Computed values

With GGA-PBEsol, we obtain for O4RhScZn [Imma, no. 74] ((100) biaxial strain, ε = +1.5%) a volume of 11.3 Å³/atom.

With optB88-vdW, we obtain for BaCaSnZn [F-43m, no. 216] (remark: doubtful: the gap is so narrow that the bands may be crossed or inverted) a calculated direct gap Eg,dir of 0.406 eV.

Calculations on hexagonal Ga2S3 ((0001) biaxial strain, ε = -2%) with DD-r2SCANH yield a calculated band gap of 3.50 eV. Experiment gives unstrained Ga2S3 (monoclinic, Cc) a band gap of 3.05 eV (single crystal, 300 K, thermoreflectance).

Calculations on TaRuAs [F-43m] (+3% biaxial strain in the (111) plane) with GW (G0W0@r2SCAN) yield a calculated band gap of 0.67 eV.

Calculations on CGe13 [I-4m2, no. 119] with PET-OMAD-S (machine-learned potential) yield a Hill-averaged shear modulus GH of 42.35 GPa, an aggregate Young's modulus Y (VRH) of 106.4 GPa, an elastic constant C11 of 133.9 GPa, an elastic constant C12 of 31.83 GPa, an elastic constant C13 of 51.70 GPa and an elastic constant C33 of 115.3 GPa.

With r²SCAN, we obtain for NbW [Fd-3m] (remark: without LO-TO splitting) a top zone-centre optical mode of 252 cm⁻¹.

With GGA-PBEsol, we obtain for H6NaOsY [F-43m, no. 216] (remark: without LO-TO splitting) a top zone-centre optical mode of 1965 cm⁻¹.

With GGA-PBEsol, we obtain for Cs2KRbCa4Sb4 [I4mm] (-1.5% uniaxial strain along [100], other dimensions held) a strain energy per atom of 1.088 meV per atom and a longitudinal stress in uniaxial tension (+) or compression (−) of -0.585 GPa.

Calculations on CuGaMg2Se4 [I-42m, no. 121] (under uniaxial strain of +1.6% in the [110] direction) with r²SCAN yield a static εr of 8.6.

Calculations on NbNi [P4/mmm, no. 123] (at the lattice parameters of NbPt) with GGA-PBEsol yield a net magnetization of 0.00 Bohr magnetons per atom.

Calculations on Y2Co3Ge [R-3m] with r²SCAN yield a crystal density of 7.642 g/cm3, a mean nearest-neighbour (NN) spacing of 2.597 Å, a lattice constant a of 5.246 Å and a Co–neighbour distance averaged over the 12 closest atoms of 2.764 Å.

With HSE, we obtain for In2Al4P3As3 [P3m1] (+1% biaxial strain in the (0001) plane) (remark: without LO-TO splitting) a top zone-centre optical mode of 460 cm⁻¹.